First-principles data

[rev-vdW-DF2] graphite (C) (space group P6₃/mmc, no. 194), ε_biax = +1% in the (0001) plane: strain component in the direction normal to (0001) = 0.203 %
[PBEsol] HfTi₂VO₈ (space group Pm, no. 6), under uniaxial strain of +0.8% in the [100] direction: magnetic moment = 0.08 μ_B/atom
[MACE-MPA-0 (machine-learned potential)] ScCrGa₂ (space group P4/mmm, no. 123) (remark: not the ground state): wavenumber of the lowest-lying optical phonon at the Brillouin zone centre (negative if imaginary) = 115.3 cm-1
[r2SCAN] CsSnClIBr (space group P4/mmm, no. 123), under uniaxial strain of +2.4% in the [100] direction: volume = 41.9 Å^3/atom
[HSE06@PBE] Na₂HCl (space group R3̄m, no. 166), ε_biax = -1% in the (101̄0) plane: calculated smallest direct gap = 5.089 eV
[HSE06@PBE] perovskite MgGeO₃, ε_biax = -0.5% in the (001) plane: calculated smallest direct gap = 4.764 eV; vs observed: unstrained MgGeO3 (Pbca): optical gap = 5.68 eV (polycrystal, 295 K, diffuse reflectance)
[PBEsol] TiF (space group P6₃/mmc, no. 194), 10 GPa (remark: doubtful: it includes the strain energy of another functional's geometry): ΔH relative to P42/mmc = 72.59 meV per atom
[PET-OMAD-S (machine-learned potential)] Pb₄CdSe₃Te₂ (space group Cm, no. 8): volume = 29.0 Å^3/atom
[PBE] C15 TaCo₂ (space group Fd3̄m, no. 227), under uniaxial strain of +3.6% in the [001] direction: volume = 12.9 Å^3/atom; vs observed: unstrained TaCo2 (Fd-3m): volume = 12.59 Å³/atom (diffraction)
[PBEsol] ordered Ba₀.₅Sr₀.₅PbO₃ (space group P4/mmm, no. 123): volume = 15.4 Å^3/atom
[PBE] ordered AlP₀.₅As₀.₅ (space group R3m, no. 160): direction-averaged hole mass m_h (harmonic mean) = 0.275 mₑ
[PBEsol] rutile WO2 (space group P42/mnm), -3% biaxial strain in the (110) plane: strain component in the direction normal to (110) = 0.755 %